C4H9NO4S (Pc): theory against experiment

Volume. Measurements give 9.66 Å³/atom (133 K, diffraction). Calculations give 9.407 Å³/atom with rVV10, 9.267 Å³/atom with r2SCAN+D3(BJ), 9.17 Å³/atom with r2SCAN+rVV10, 9.335 Å³/atom with r2SCAN+D4, 9.731 Å³/atom with MACE-MPA-0+D3(BJ) (machine-learned potential), 9.424 Å³/atom with HSE06+D3 and 9.539 Å³/atom with SevenNet-l3i5+D3(BJ) (machine-learned potential).